Computed values

Q: What does PET-OMat-S (machine-learned potential) give for orthorhombic scandium(III) selenide (Immm) (-0.5% strain applied along the [010] axis)?
A: The mean atomic volume is 24.7 A^3/atom.

Task: estimate the r²SCAN result for monoclinic calcium metaniobate (C2/m).
Answer: mean atomic volume 13.8 A^3/atom
As measured, CaNb2O6 (Pbcn) has a volume of 12.41 Å³/atom (diffraction).

Task: estimate the r²SCAN result for monoclinic sodium lanthanum titanate (C2/m).
Answer: mean atomic volume 15.9 A^3/atom

Task: estimate the PBEsol result for rhombohedral SrAg2Au (R3m).
Answer: mean atomic volume 23.8 A^3/atom

Task: estimate the vdW-DF-cx+U result for hexagonal EuAgBi (P63mc).
Answer: mean atomic volume 27.3 A^3/atom
In the lab, EuAgBi (P63/mmc) shows a volume of 27.94 Å³/atom (diffraction).

Q: What does r²SCAN give for tetragonal B3N2As (I-4m2) (P = 5 GPa)?
A: The mean atomic volume is 8.0 A^3/atom.

Task: estimate the r²SCAN result for orthorhombic MoPAs (Cmc21) ((001) biaxial strain, ε = -1.5%).
Answer: mean atomic volume 15.5 A^3/atom

Task: estimate the PBEsol result for B1 cadmium oxide (-0.8% strain applied along the [001] axis).
Answer: mean atomic volume 12.9 A^3/atom
Measurements on unstrained CdO (Fm-3m) find a volume of 12.95 Å³/atom (diffraction).

Task: estimate the MACE-MPA-0 (machine-learned potential) result for ScCoFeGe2 (I-4m2) (-1.5% biaxial strain in the (001) plane).
Answer: mean atomic volume 14.7 A^3/atom

Q: What does PET-OMat-S (machine-learned potential) give for tetragonal MnRh4 (I4/m) (remark: not the ground state)?
A: The mean atomic volume is 13.8 A^3/atom.

Task: estimate the r²SCAN result for Cs2AuSb (Cmcm).
Answer: mean atomic volume 42.6 A^3/atom

Q: What does TM give for tetragonal TiGeAs (I4mm)?
A: The mean atomic volume is 15.6 A^3/atom.

Task: estimate the r2SCAN+rVV10 result for Ni3Si (Pm-3m).
Answer: mean atomic volume 10.3 A^3/atom

Task: estimate the PBEsol result for tetragonal Zr4CN2 (I-4m2).
Answer: mean atomic volume 13.9 A^3/atom

Q: What does PBEsol give for W2ZnO4 (Fd-3m) (-2.25% biaxial strain in the (111) plane)?
A: The mean atomic volume is 10.9 A^3/atom.

Task: estimate the PBEsol result for Au2Ge2BiSb (Pm).
Answer: mean atomic volume 22.3 A^3/atom

Q: What does PET-OMat-S (machine-learned potential) give for hexagonal ordered MgTe0.75Se0.25 (P63mc)?
A: The mean atomic volume is 32.5 A^3/atom.

Task: estimate the LAK result for tetragonal Mg2NbRh4In (P4/mmm).
Answer: mean atomic volume 16.2 A^3/atom

Q: What does HSE06+D3(BJ) give for romarchite (tin monoxide) (-2% strain applied along the [110] axis)?
A: The mean atomic volume is 16.3 A^3/atom.
Experimentally, unstrained SnO (P4/nmm) has a volume of 17.46 Å³/atom (diffraction).

Q: What does HSE12 give for rhombohedral MnNi3 (R-3m)?
A: The mean atomic volume is 11.7 A^3/atom.
As measured, MnNi3 (Pm-3m) has a volume of 11.60 Å³/atom (diffraction).

Q: What does r²SCAN give for tetragonal Ti4TaCo3 (P4/mmm) (-0.8% strain applied along the [110] axis)?
A: The mean atomic volume is 14.0 A^3/atom.

Q: What does SCAN give for trigonal ordered AlP0.5Sb0.5 (P3m1) (P = 4 GPa)?
A: The mean atomic volume is 23.4 A^3/atom.

Task: estimate the vdW-DF result for CaPdLiZn (R3m).
Answer: mean atomic volume 21.3 A^3/atom

Q: What does LDA+SOC give for WZnAl2 (I-4m2)?
A: The mean atomic volume is 14.0 A^3/atom.